At the r²SCAN+rVV10 level, tetragonal LiF (lithium fluoride) in I4$_1$md, no. 109 shows a magnetization M of 0.00 Bohr magnetons per atom.
According to r²SCAN+rVV10, tetragonal AuAlSe$_2$ in P$\bar{4}$m2, no. 115 has a mean atomic volume of 23.9 Å³/atom.
At the r2SCAN level, orthorhombic KCuHfS$_3$ in Cmcm, no. 63 shows a heat of formation of -1.48 eV/atom.
At the r2SCAN level, orthorhombic LuNiGa$_4$ in Cmcm, no. 63 shows a solar absorptance of a flat surface of 35 %, a negative of the ratio of the real to the imaginary part of the permittivity at 633 nm of 0.10, a reflectivity at 633 nm of 62 %, a light transmittance τ$_v$ of a layer of thickness 10 nm under daylight illumination of 15 %, a variation of reflectance R with polarisation at 633 nm of 3 points and a mean interband contribution to Im ε between 800 and 2500 nm of 43.2.
At the r2SCAN level, cubic TiNb$_2$Re in F$\bar{4}$3m, no. 216 shows an rms Fermi velocity of 5.36 10⁵ m/s.
At the r2SCAN level, monoclinic Ti$_3$Ni$_{16}$Ru$_4$P$_6$ in Cm, no. 8 shows a magnetization M of 0.00 Bohr magnetons per atom.
At the r2SCAN level, monoclinic KNdGeS$_4$ in P2$_1$, no. 4 shows a density of 3.43 g/cc and a decomposition energy (negative if stable) of -35 meV/atom.
According to phonons alone in r²SCAN, at 300 K, tetragonal Lu$_2$IrH$_2$ in I4/mmm, no. 139 has an electron MFP at 300 K of 18.6 nm.
According to HSE06, trigonal Li$_6$Ca$_5$In$_4$Cl$_{20}$ in P$\bar{3}$, no. 147 has a theoretical minimum direct band gap of 4.64 eV.
At the r2SCAN level, hexagonal CaAu$_2$ in P6/mmm, no. 191 shows a mean atomic volume of 22.6 Å³/atom. As measured, CaAu2 (Imma) has a volume of 21.88 Å³/atom (diffraction).
According to r2SCAN, rhombohedral NaPbP in R3m, no. 160 has a density of 5.26 g/cc.
At the PBEsol level, tetragonal LiAlSi in P4/nmm, no. 129 shows an ω$_{ln}$ of 19.0 meV, a λ$_L$ (clean limit) of 99 nm, a clean-limit coherence length of 2489 nm and an electron–phonon coupling constant times mean square phonon energy of 234 meV².
At the r2SCAN level, tetragonal Pr$_3$Nb$_2$N$_6$ in I4/mmm, no. 139 shows a heat of formation of -1.49 eV/atom.
According to r2SCAN, tetragonal Zr$_2$NbIn in P4/mmm, no. 123 has a theoretical bandgap of 0.00 eV.
At the r²SCAN, at 300 K with vibrations level, TmZn2 in Imma shows a r2SCAN volume at 300 K including vibrational effects of 19.08 Å³/atom. When it is measured, the volume is 19.50 Å³/atom (diffraction).
At the r2SCAN level, Na2AgSn in F-43m shows a density of 5.11 g/cc, a decomposition energy (negative if stable) of 33 meV/atom, an E$_{coh}$ per atom of 2.23 eV/atom and a density of states at the Fermi energy of 0.39 per eV per atom.